Calculated properties

Co3Ga2Zn2 (R-3m, rhombohedral); PET-OMat-S (machine-learned potential); C44: 44.57 GPa; VRH Poisson's ratio: 0.315; speed of sound (longitudinal, polycrystalline): 5.072 km/s; S-wave velocity of the polycrystalline material: 2.634 km/s; elastic Debye temperature θD: 370.9 K
CaNi4In2Sn (R-3m, rhombohedral); PET-OMat-S (machine-learned potential); C44: 20.37 GPa; VRH Poisson's ratio: 0.358; speed of sound (longitudinal, polycrystalline): 3.512 km/s; S-wave velocity of the polycrystalline material: 1.653 km/s; elastic Debye temperature θD: 213.0 K
AgCuZnGeTe4 (I-4, tetragonal); SevenNet-0 (machine-learned potential); C44: 12.37 GPa; VRH Poisson's ratio: 0.401; speed of sound (longitudinal, polycrystalline): 3.173 km/s; S-wave velocity of the polycrystalline material: 1.292 km/s; elastic Debye temperature θD: 140.6 K
Sr2B2SiO7 (P-42_1m, tetragonal); SevenNet-0 (machine-learned potential); C44: 66.28 GPa; VRH Poisson's ratio: 0.264; speed of sound (longitudinal, polycrystalline): 7.420 km/s; S-wave velocity of the polycrystalline material: 4.202 km/s; elastic Debye temperature θD: 616.5 K
LiHfPd2 (Fm-3m, cubic); r2SCAN; C44: 32.90 GPa; VRH Poisson's ratio: 0.441
9R-zinc(II) sulfide; PET-MAD-S 1.6+D3(BJ) (machine-learned potential); C44: 28.07 GPa; VRH Poisson's ratio: 0.313; speed of sound (longitudinal, polycrystalline): 5.407 km/s; S-wave velocity of the polycrystalline material: 2.823 km/s; elastic Debye temperature θD: 350.5 K [experiment: ZnS (F-43m): longitudinal speed of sound 5.4 km/s (from the elastic moduli and density); ZnS (phase not stated): Poisson's ratio 0.3; ZnS (sphalerite, F-43m): transverse speed of sound 2.56 km/s (mean value for mineral); ZnS (β (cubic), F-43m): Debye temperature 340 K (single crystal)]
Hg4SSe3 (P3m1); PBEsol; C44: 11.97 GPa; VRH Poisson's ratio: 0.377; speed of sound (longitudinal, polycrystalline): 3.009 km/s; S-wave velocity of the polycrystalline material: 1.339 km/s; elastic Debye temperature θD: 147.8 K
Ba2ZrSnO6 (P4/mmm); PET-MAD-S 1.6+D3(BJ) (machine-learned potential); C44: 95.45 GPa; VRH Poisson's ratio: 0.229; speed of sound (longitudinal, polycrystalline): 6.627 km/s; S-wave velocity of the polycrystalline material: 3.931 km/s; elastic Debye temperature θD: 533.1 K